DFT results

ordered W0.5Mo0.5Te2 in P-6m2, hexagonal by rev-vdW-DF2 => G_Hill 32.02 GPa, Young's modulus (Voigt–Reuss–Hill average) 75.90 GPa, elastic constant C11 129.6 GPa, elastic constant C12 28.64 GPa, elastic constant C13 11.82 GPa
zinc-blende Si0.5Ge0.5 by SevenNet-l3i5 (machine-learned potential) => G_Hill 39.86 GPa, Young's modulus (Voigt–Reuss–Hill average) 102.4 GPa, energy per atom referenced to the Cm structure 17.72 meV/atom
Al4Ta3C6 in R-3m by PET-OMAD-S (machine-learned potential) => G_Hill 137.3 GPa, Young's modulus (Voigt–Reuss–Hill average) 341.2 GPa, elastic constant C11 408.6 GPa, elastic constant C12 159.9 GPa, elastic constant C13 113.4 GPa, elastic constant C33 398.2 GPa
ordered Ta0.5Nb0.5As in Imm2, orthorhombic by DFT-LDA => G_Hill 100.7 GPa, Young's modulus (Voigt–Reuss–Hill average) 257.4 GPa, polycrystalline Poisson's ratio ν (Hill average) 0.278, isotropic aggregate VP 5.584 km/s, speed of sound (shear waves, polycrystal) 3.098 km/s, elastic-constant Debye temperature TD 401.5 K
ordered Ru3Ge0.5Si0.5 in P4/mmm, tetragonal by PET-OMat-S (machine-learned potential) => G_Hill 38.48 GPa, Young's modulus (Voigt–Reuss–Hill average) 109.6 GPa, elastic constant C11 307.8 GPa, elastic constant C12 193.7 GPa, elastic constant C13 216.7 GPa, elastic constant C33 291.2 GPa
Sr2ScNbO6 in Amm2, orthorhombic by MACE-MPA-0 (machine-learned potential) => G_Hill 58.82 GPa, Young's modulus (Voigt–Reuss–Hill average) 152.2 GPa, polycrystalline Poisson's ratio ν (Hill average) 0.294, isotropic aggregate VP 6.432 km/s, speed of sound (shear waves, polycrystal) 3.476 km/s, elastic-constant Debye temperature TD 479.7 K
ordered RuGe0.25Si0.75 in R3, rhombohedral by PET-OMat-S (machine-learned potential) => G_Hill 83.09 GPa, Young's modulus (Voigt–Reuss–Hill average) 217.2 GPa, elastic constant C11 321.9 GPa, elastic constant C12 133.4 GPa, elastic constant C13 110.3 GPa, elastic constant C33 334.9 GPa
CaZnSn2O6 in R3, rhombohedral by SevenNet-l3i5 (machine-learned potential) => G_Hill 43.35 GPa, Young's modulus (Voigt–Reuss–Hill average) 114.9 GPa, elastic constant C11 233.1 GPa, elastic constant C12 113.4 GPa, elastic constant C13 58.40 GPa, elastic constant C33 128.9 GPa
2H-CuInO2 by GGA-PBEsol => G_Hill 36.58 GPa, Young's modulus (Voigt–Reuss–Hill average) 100.6 GPa, elastic constant C13 108.3 GPa, elastic constant C33 337.4 GPa, elastic constant C44 17.17 GPa
TaNbRu5Pt in Pmm2, orthorhombic by PET-OMat-S (machine-learned potential) => G_Hill 126.6 GPa, Young's modulus (Voigt–Reuss–Hill average) 326.0 GPa
NbWAs2P2 in Cm, monoclinic by PET-OMat-S (machine-learned potential) => G_Hill 88.47 GPa, Young's modulus (Voigt–Reuss–Hill average) 219.4 GPa, polycrystalline Poisson's ratio ν (Hill average) 0.240, isotropic aggregate VP 5.684 km/s, speed of sound (shear waves, polycrystal) 3.324 km/s, elastic-constant Debye temperature TD 427.8 K
Ga4TeSe2S in P3m1, trigonal by PET-MAD-S 1.6+D3(BJ) (machine-learned potential) => G_Hill 18.17 GPa, Young's modulus (Voigt–Reuss–Hill average) 45.52 GPa, elastic constant C11 93.90 GPa, elastic constant C12 25.13 GPa, elastic constant C13 11.96 GPa, elastic constant C33 32.01 GPa
Cu2O in Pn-3m by RPBE => G_Hill 9.11 GPa, Young's modulus (Voigt–Reuss–Hill average) 26.55 GPa, elastic constant C11 115.9 GPa, elastic constant C12 98.52 GPa, elastic constant C44 9.40 GPa; vs observed: shear modulus 10.35 GPa (cuprite), Young's modulus 30.12 GPa, C11 121 GPa (cuprite, simple cubic, quoted earlier experiment), C12 100.3 GPa (pulse-echo), C44 13.6 GPa (cuprite, 293 K)
Cd3Ga2O6 in R3m, rhombohedral by GGA-PBEsol => G_Hill 17.70 GPa, Young's modulus (Voigt–Reuss–Hill average) 50.86 GPa, elastic constant C11 144.0 GPa, elastic constant C12 124.9 GPa, elastic constant C13 109.2 GPa, elastic constant C33 259.6 GPa
NaCuLu2O4 in I-4m2, tetragonal by GGA-PBEsol => G_Hill 52.03 GPa, Young's modulus (Voigt–Reuss–Hill average) 137.9 GPa, elastic constant C11 238.8 GPa, elastic constant C12 166.6 GPa, elastic constant C13 91.84 GPa, elastic constant C33 127.4 GPa
MnZnO2 in Pmc21 by PET-OMat-S (machine-learned potential) => G_Hill 33.60 GPa, Young's modulus (Voigt–Reuss–Hill average) 91.74 GPa
Pb4SSe2Te in Pmmm, orthorhombic by r2SCAN meta-GGA => G_Hill 28.75 GPa, Young's modulus (Voigt–Reuss–Hill average) 72.85 GPa, polycrystalline Poisson's ratio ν (Hill average) 0.267, isotropic aggregate VP 3.371 km/s, speed of sound (shear waves, polycrystal) 1.901 km/s
Au2GeS3 in Fdd2, orthorhombic by PET-OMat-S (machine-learned potential) => G_Hill 11.64 GPa, Young's modulus (Voigt–Reuss–Hill average) 30.68 GPa, energy per atom referenced to the Cc structure -12.09 meV/atom, polycrystalline Poisson's ratio ν (Hill average) 0.318, isotropic aggregate VP 2.560 km/s, speed of sound (shear waves, polycrystal) 1.324 km/s
NbZrO4 in Pmn21, orthorhombic by SevenNet-l3i5 (machine-learned potential) => G_Hill 64.05 GPa, Young's modulus (Voigt–Reuss–Hill average) 173.5 GPa, polycrystalline Poisson's ratio ν (Hill average) 0.355, isotropic aggregate VP 7.290 km/s, speed of sound (shear waves, polycrystal) 3.459 km/s, elastic-constant Debye temperature TD 494.9 K
AgAl7 in Pmmm, orthorhombic by MACE-MPA-0 (machine-learned potential) => G_Hill 23.82 GPa, Young's modulus (Voigt–Reuss–Hill average) 65.12 GPa
Hf3NbSe8 in C2/m, monoclinic by PET-MAD-S 1.6 (machine-learned potential) => G_Hill 41.95 GPa, Young's modulus (Voigt–Reuss–Hill average) 100.2 GPa
Fe2RuPd in Pmmm, orthorhombic by PET-OMat-S (machine-learned potential) => G_Hill 88.91 GPa, Young's modulus (Voigt–Reuss–Hill average) 214.0 GPa, polycrystalline Poisson's ratio ν (Hill average) 0.203, isotropic aggregate VP 4.864 km/s, speed of sound (shear waves, polycrystal) 2.968 km/s, elastic-constant Debye temperature TD 413.7 K
ordered SnS0.5Se0.5 in P4/mmm, tetragonal by SevenNet-l3i5 (machine-learned potential) => G_Hill 22.06 GPa, Young's modulus (Voigt–Reuss–Hill average) 58.25 GPa, elastic constant C11 82.84 GPa, elastic constant C12 58.17 GPa, elastic constant C13 21.94 GPa, elastic constant C33 117.2 GPa
PdCoPt3Ni3 in P-4m2 by SevenNet-l3i5 (machine-learned potential) => G_Hill 78.70 GPa, Young's modulus (Voigt–Reuss–Hill average) 213.4 GPa, elastic constant C11 319.2 GPa, elastic constant C12 216.0 GPa, elastic constant C13 214.8 GPa, elastic constant C33 295.4 GPa